DFT results

At the GGA-PBE level, BaTaO3 (Pm-3m) shows a bulk modulus of 178 GPa.
According to GGA-PBEsol, La11Ni4In9 (Cmmm) has a density of states within about 0.4 eV of the Fermi level of 0.737 states/eV per atom.
According to PET-OMat-S (machine-learned potential), La-123 (Ba2LaCu3O7) (+3% biaxial strain parallel to (001), zero out-of-plane strain) has an energy relative to the unstrained cell of 21.47 meV/atom and a mean in-plane stress, positive in tension of 7.457 GPa.
According to r²SCAN, ZrWMo4N6 (P3m1) (+1.5% uniaxial strain along [1-100]) has a mean transverse strain of -0.357 %.
According to DFT-LDA, Co (Fm-3m) has a density of states within about 0.2 eV of the Fermi level of 1.214 states/eV per atom, a mean Fermi velocity of 3.541 10⁵ m/s, a spin polarisation near the Fermi level of -60.70 %, a shear modulus (Hill average) of 127.9 GPa, a Young's modulus (Hill average) of 331.9 GPa and an elastic constant C11 of 372.9 GPa. In experiments on it, the Young's modulus is 199.7 GPa (β (fcc), 298 K) and the C11 is 225 GPa (298 K). In experiments on Co (P63/mmc), the shear modulus is 76.5 GPa.
According to PET-OMAD-S (machine-learned potential), a 2D sheet of O1 Sn1 (uniaxial ε = +1.2% along the shortest lattice translation) (remark: without LO-TO splitting) has a highest zone-center phonon of 468 cm-1.
At the PET-OMat-S (machine-learned potential) level, Bi1 Ge1 Sb1 Te4 (I-4m2) (at 2 GPa) shows a volume of 31.7 Å³/atom.
At the GGA-PBEsol level, In6PNAs4 (Pmm2) shows a lattice constant a of 4.142 Å, a lattice constant b of 12.54 Å, a lattice constant c of 5.818 Å, a density of 5.678 g/cm³ and a mean distance to the nearest neighbour of 2.450 Å.
At the GGA-PBEsol level, La4TiCAs4 (P-6m2) shows a volume of 31.2 Å³/atom.
According to GGA-PBEsol, Ge1 Pt2 Si1 (P2_1/m) (+1.5% biaxial strain parallel to (010)) has a longest distance from Si to its first shell of neighbours of 2.947 Å and a strain normal to the (010) plane of -1.755 %.
At the LDA (VWN) level, zinc-blende SiGe (F-43m) shows a calculated band gap of 0.48 eV. When Si0.5Ge0.5 (alloy, amorphous) is measured, the optical gap is 1.43 eV (film, hydrogenated a-Si,Ge:H, about 50 at.% Ge, magnetron sputtered, Tauc plot).
At the GGA-PBE level, Li3AsTe4 (I-42m) shows a formation energy of -0.47 eV/atom.
At the TPSS level, a 2D sheet of Br2 Ni1 shows an ionization potential of 6.20 eV.
At the GGA-PBEsol level, MnSi2O5 (C2/c) (no spin) shows a volume of 9.5 Å³/atom.
According to GGA-PBEsol, K1 O6 Ti2 Y1 (Amm2) has a lattice constant a of 7.684 Å, a lattice constant b of 5.462 Å, a lattice constant c of 5.541 Å, a density of 4.567 g/cm³ and a mean distance to the nearest neighbour of 2.007 Å.
According to r²SCAN, Ca1 O3 Ti1 (R3m) has a volume of 11.6 Å³/atom. As measured, Ca1 O3 Ti1 (Pnma) has a volume of 11.18 Å³/atom (298 K, diffraction).
According to optB88-vdW, TiRu (Pm-3m) (at 3 GPa) has a density of states within about 0.2 eV of the Fermi level of 0.278 states/eV per atom and a mean Fermi velocity of 6.798 10⁵ m/s.
According to MACE-MPA-0 (machine-learned potential), Nb1 S8 W3 (P6_3/mmc) (remark: doubtful: it includes the strain energy of another functional's geometry) has an energy relative to the Pmm2 order of 8.485 meV/atom.
According to GGA-PBE, N2 Nb1 Zr1 (P4/mmm) (+1.2% biaxial strain parallel to (001)) has a strain normal to the (001) plane of -0.607 %.
At the PET-MAD-S 1.6 (machine-learned potential) level, Ge3 Sn1 (P-4m2) shows an elastic constant C44 of 35.58 GPa, a Poisson's ratio (Hill average) of 0.275, a Vickers hardness (empirical estimate) of 4.337 GPa, a longitudinal speed of sound in a polycrystal of 4.149 km/s, a transverse speed of sound in a polycrystal of 2.312 km/s and an elastic Debye temperature of 258.7 K.
At the r²SCAN level, fluorite-type Al2Cu (Fm-3m) (at 5 GPa) shows a volume of 15.0 Å³/atom. Experimentally, Al2Cu (I4/mcm) at ambient pressure has a volume of 14.96 Å³/atom (diffraction).
According to r²SCAN, wurtzite MgO (+1.6% uniaxial deformation along [0001]) has a lowest optical phonon at the zone centre (negative if imaginary) of 189.3 cm⁻¹.
At the BLYP level, Hf1 O4 V1 (Cmmm) (lattice parameters set to TiVO4 values) shows a density of states within about 0.2 eV of the Fermi level of 0.591 states/eV per atom, a spin polarisation near the Fermi level of 99.99 % and a largest spin moment on one atom of 0.961 μB.
According to r²SCAN, B1 In1 N1 Sb1 (P3m1) (-1.2% biaxial strain parallel to (0001)) has a lowest optical phonon at the zone centre (negative if imaginary) of 69.22 cm⁻¹.